First-principles data

Q: What does r2SCAN meta-GGA give for ordered Ge0.125Si0.875 [No. 215] (uniaxial strain ∥ [111]: -1.2%)?
A: The calculated smallest direct gap is 0.475 eV.

Task: estimate the PBEsol+SOC result for La3Tl3Se2STe3 [No. 8].
Answer: calculated smallest direct gap 1.306 eV

Task: estimate the r2SCAN meta-GGA result for Zn6SeTe5 [No. 25].
Answer: mean atomic volume 27.5 Å3/atom

Task: estimate the rev-vdW-DF2 result for BaAgSn [No. 194].
Answer: mean atomic volume 33.0 Å3/atom

Task: estimate the PET-MAD-S 1.6 (machine-learned potential) result for La3Au3Sb2AsH3 [R3].
Answer: incompressibility 70 GPa

Task: estimate the DFT (PBEsol) result for Hf2TiSiO8 [No. 119].
Answer: Hill-averaged shear modulus GH 79.83 GPa, modulus of elasticity (Hill average) 213.8 GPa, maximum zone-centre phonon frequency ω_max of the modelled cell 962.2 cm^-1, mixing enthalpy with respect to I41/amd HfSiO4 and I41/amd HfTiO4 9.638 meV atom⁻¹, VRH Poisson's ratio 0.339 and vL (polycrystal) 6.922 km/s

Task: estimate the DFT (PBEsol) result for ordered Y3ZnAl0.5In1.5 [No. 107].
Answer: mean atomic volume 23.8 Å3/atom

Task: estimate the r2SCAN meta-GGA result for LaNi2P2 [No. 139] (biaxially strained by +1% in the (001) plane).
Answer: mean atomic volume 15.5 Å3/atom
Experiment gives unstrained LaNi2P2 (I4/mmm) a volume of 15.47 Å³/atom (diffraction).